lead tungstate [Cmcm] was studied in PBEsol (remark: without LO-TO splitting), where its top zone-centre optical mode equals 875 1/cm. Measurements on PbWO4 (scheelite, I41/a) find a highest zone-centre phonon of 906 cm⁻¹ (300 K, Raman scattering).
TlAlPAs [R3m] was studied in MACE-MPA-0+D3(BJ) (machine-learned potential) (remark: without LO-TO splitting), where its top zone-centre optical mode equals 410 1/cm.